When Sc6Lu2InS3 (C2/m) is calculated with r²SCAN+rVV10, the volume per atom is 21.8 Å³/atom. We ran DFT (PBEsol) on CuAl2-type Ta₂Ni ((001) plane strained biaxially by -1.5%) and found that its volume per atom is 14.9 Å³/atom. In the lab, unstrained Ta2Ni (I4/mcm) shows a volume of 15.55 Å³/atom (diffraction).